With PBEsol, we obtain for AlIn₆P₅Sb₂ [R3m, rhombohedral] ((0001) plane strained biaxially by -2.4%) a calculated band-gap energy of 0.0 eV. Calculations on SnGeSi2O8 [Pm] (on the lattice of TiGeSi2O8) with r2SCAN yield a CBM effective mass of 0.41 m_e. Calculations on Al₃Cu₂CoSc₃ [P-62m, hexagonal] with PBEsol+DMFT yield a maximum PM-phase persistent d-shell moment of 0.193 Bohr magnetons, a largest instantaneous d-shell moment m_inst of 1.353 Bohr magnetons and a quasiparticle mass enhancement 1/Z of 1.086. With HSE12, we obtain for Pt₇Nb [Fm-3m, cubic] a density of states within about 0.2 eV of the Fermi energy of 0.628 states/eV per atom. Calculations on LiAs₃O₈ [C2/m, monoclinic] with B3PW91 yield a calculated band-gap energy of 3.4 eV. With LAK, we obtain for Pt₃O₄ [Pm-3n, cubic] a calculated band-gap energy of 0.0 eV. With HSE06, we obtain for Sr2SiS4 [P21/m] a calculated band-gap energy of 4.0 eV. Experimentally, it has an optical gap of 4.35 eV (roughly, the onset of absorption, at an unstated temperature, by diffuse reflectance, on a powder). With PET-MAD-S 1.6 (machine-learned potential), we obtain for Al₂F₃ [C2/m, monoclinic] a volume of 18 Å³ per atom. Calculations on Ga₂In₂BAs₅ [Imm2, orthorhombic] (ordering with Imm2 symmetry, 20% of pairs unlike) with BEEF-vdW (remark: doubtful: it includes the strain energy of another functional's geometry) yield an energy per atom referenced to the I-4m2 atomic arrangement of -4.103 meV atom⁻¹. Calculations on InCu₃AuAg [P-3m1, trigonal] (ordering with P-3m1 symmetry, 0% of pairs unlike) with PET-OMat-S (machine-learned potential) yield an energy per atom referenced to the P3m1 atomic arrangement of 22.21 meV atom⁻¹. With PBEsol0, we obtain for ZrSiS₄ [I4₁/amd, tetragonal] a calculated band-gap energy of 3.2 eV. Calculations on C₈H₉NSe [P-1, triclinic] ((001) plane strained biaxially by +1.5%) with r2SCAN+D3(BJ) yield a CBM effective mass of 1.34 m_e. Calculations on CSe₂ [P4₂/mnm, tetragonal] (0.5 GPa) with HSE06+BSE yield a binding energy Eb of the lowest-energy direct exciton of 1.596 eV and an energy of the lowest optically active exciton of 1.559 eV. With mBEEF, we obtain for InCu5Sn2 [Pmm2] a density of states within about 0.2 eV of the Fermi energy of 0.283 states/eV per atom. Calculations on HfZrAg8 [C2/m] (+1.2% uniaxial strain along [100]) with HSE06 yield a density of states within about 0.2 eV of the Fermi energy of 0.380 states/eV per atom, a ΔE vs. the undeformed cell of 1.028 meV atom⁻¹ and an applied uniaxial stress (σ > 0 for tension) of 1.083 GPa. Calculations on SrHOCl [P3m1, trigonal] with PBEsol yield a volume of 18 Å³ per atom. With MACE-MPA-0 (machine-learned potential), we obtain for SnCoAu₂ [F-43m, cubic] a volume of 17 Å³ per atom. With LDA, we obtain for Pb2NiO3F [P4/nmm] (remark: doubtful: it includes the strain energy of another functional's geometry) an enthalpy of formation of -1.5 eV atom⁻¹. Calculations on C₁₇H₁₀N₅O₈Se₄ [P-1, triclinic] with PBEsol+D3(BJ) yield a calculated band-gap energy of 0.8 eV. Calculations on Ga₅Ru₂Sr [Immm, orthorhombic] with HSE06 yield a volume of 19 Å³ per atom. Calculations on CoIrScGe [F-43m, cubic] with PBEsol+SOC yield a magnetic moment per atom of 0.3 μB/atom. Calculations on Al₄CoFe₃ [P4/mmm, tetragonal] (2 GPa) with rMS-RPBEl yield a magnetic moment per atom of 0.2 μB/atom. Calculations on CuFeSi [Cmcm, orthorhombic] (16 GPa) with PBEsol yield a magnetic moment per atom of 0.0 μB/atom. With DD-PBE0, we obtain for NaLiHfTeO6 [R3] a calculated band-gap energy of 6.1 eV.